{"compound": "trigonal VNb2Zr2N5", "space_group": "P3m1, trigonal", "system": "on the lattice of Ta2Nb2VN5", "method": "LDA", "density of states within about 0.2 eV of the Fermi energy [states/eV per atom]": 0.341}
{"compound": "AlGaNP", "space_group": "P1", "system": "+2.25% uniaxial strain along [100]", "method": "r2SCAN", "wavenumber of the lowest-lying optical phonon at the Brillouin zone centre (negative if imaginary) [cm-1]": 109.4}
{"compound": "monoclinic Hg3Cd3Se2TeS3", "space_group": "Cm, monoclinic", "method": "rev-vdW-DF2", "remark": "doubtful: it includes the strain energy of another functional's geometry", "ΔE_f [eV/atom]": -0.37}
{"compound": "hexagonal Au2Nb", "space_group": "P6/mmm, hexagonal", "method": "rMS-RPBEl", "volume per atom [Å³ per atom]": 16.9, "experiment": "volume = 16.89 Å³/atom (diffraction)"}
{"compound": "SrAlSi", "space_group": "I41md", "method": "r2SCAN", "density of states within about 0.2 eV of the Fermi energy [states/eV per atom]": 0.395, "direction-averaged Drude plasma frequency [eV]": 3.770, "ω_p (basal plane) [eV]": 3.969, "Drude plasma energy ħω_p along the c axis [eV]": 3.337, "directionally averaged resistivity–mean free path product [10⁻¹⁶ Ω m²]": 19.98, "bulk resistivity × MFP, basal plane [10⁻¹⁶ Ω m²]": 18.66}
{"compound": "rhombohedral NbKO3", "space_group": "R3m, rhombohedral", "system": "-0.75% uniaxial strain along [1-100]", "method": "HSEsol", "theoretical band gap E_g [eV]": 3.38}
{"compound": "hexagonal Mn2Ge", "space_group": "P6_3/mmc, hexagonal", "system": "+1% biaxial strain in the (0001) plane", "method": "r2SCAN", "remark": "without LO-TO splitting", "highest phonon wavenumber at q = 0 (without LO–TO splitting) [cm-1]": 268}
{"compound": "tetragonal CaGeN", "space_group": "P4/nmm, tetragonal", "system": "+3% uniaxial strain along [001]", "method": "MACE-MPA-0 (machine-learned potential)", "remark": "without LO-TO splitting", "highest phonon wavenumber at q = 0 (without LO–TO splitting) [cm-1]": 701}
{"compound": "trigonal GaZn2Pt2", "space_group": "P-3m1, trigonal", "method": "SevenNet-0 (machine-learned potential)", "volume per atom [Å³ per atom]": 16.7}
{"compound": "tetragonal Ga2Au2La", "space_group": "I4/mmm, tetragonal", "method": "LDA", "density of states within about 0.2 eV of the Fermi energy [states/eV per atom]": 0.532}
{"compound": "tetragonal SnCs2ClBr5", "space_group": "I4mm, tetragonal", "system": "on the lattice of Cs2GeClBr5", "method": "r2SCAN", "wavenumber of the lowest-lying optical phonon at the Brillouin zone centre (negative if imaginary) [cm-1]": 36.63}
{"compound": "monoclinic Cs2CN2", "space_group": "C2/m, monoclinic", "method": "r2SCAN0", "theoretical smallest direct gap [eV]": 4.942}